Crystal, Space group, Method, Result, experiment
trirutile-type Ta₂MgO₆, -, r²SCAN+D4, average volume per atom 11 Å3/atom, volume 11.38 Å³/atom (diffraction)
tetragonal CuBiOSe, P4/nmm, r²SCAN0, single-crystal elastic constant C33 117 GPa; single-crystal elastic constant C44 30.9 GPa; single-crystal elastic constant C66 51.4 GPa, -
rock-salt BaTe, Fm-3m, r2SCAN, average volume per atom 44 Å3/atom, volume 42.62 Å³/atom (diffraction)
Hf2Au, I4/mmm, r²SCAN+D3, unit-cell parameter a 3.213 Å; lattice parameter c 11.635 Å, "a = 3.231, c = 11.606 Å (C11b)"